- thorianite (ThO2): AM05 K0 198 GPa; vs experiment: bulk modulus 193 GPa (fluorite)
- beta-Na2S2 in P63/mmc: HSE06+D3 volume 20.4 Å³ per atom; vs experiment: Na2S2 (R-3m): volume 26.23 Å³/atom (diffraction)
- Pb2Nb2O3(SeO3)4 in C2/c, r2SCAN-optimized structure: r²SCANh theoretical lowest direct bandgap 3.77 eV
- EuOs4Sb12 in Im-3: HSE06+D3 ΔHf -0.30 eV atom⁻¹
- BIBO (BiB3O6): revPBE+D3, Reuss's bound, as under hydrostatic pressure K0 22 GPa; vs experiment: bulk modulus 38 GPa (high-pressure powder XRD)
- delta-YH2: PET-MAD (a learned potential that was trained on r²SCAN), at its own relaxed structure and not DFT's ΔHf -0.82 eV atom⁻¹; vs experiment: formation enthalpy -228 kJ/mol
- cubic perovskite CsSnCl3, after r2SCAN+rVV10 structural relaxation: LAK theoretical lowest direct bandgap 1.10 eV; vs experiment: band gap 2.83 eV (cubic perovskite, powder, 300 K, UV-visible diffuse reflectance)
- K2Mg(CO3)2 in R-3m: SCAN cell parameter a 5.131 Å, c-axis length 17.071 Å; vs experiment: a = 5.155, c = 17.31 Å (298 K, synchrotron powder XRD)
- AgIO3 in Pca21: PBE+D3 theoretical lowest direct bandgap 2.26 eV; vs experiment: band gap 3.4 eV (approximate value)
- cubic SrF2 in Fm-3m: LDA high-frequency dielectric constant 2.33; vs experiment: electronic permittivity 2.08 (square of refractive index, labelled sodium D line)
- hedenbergite (CaFeSi2O6): AM05 volume 11.1 Å³ per atom; vs experiment: volume 11.27 Å³/atom (298 K, diffraction)
- NbSbO4 in Pna2_1: r²SCAN+D3 static εr 63.4
- B1 KF: B3LYP ω_max(Γ) with LO-TO splitting 312 cm⁻¹, ωLO(Γ) 312 cm⁻¹; vs experiment: zone-centre LO phonon 326 cm⁻¹ (cubic)
- chalcopyrite AgAlS2: revPBE cell parameter a 5.808 Å, c-axis length 10.561 Å; vs experiment: a = 5.707, c = 10.28 Å (chalcopyrite, 298 K)
- Mn3Ta2O8 in I4_1/a: r²SCANh theoretical band-gap energy 3.38 eV
- L12 PdCu3 in Pm-3m: PBE cell parameter a 3.720 Å; vs experiment: a = 3.662 Å (α', ordered Cu3Au type)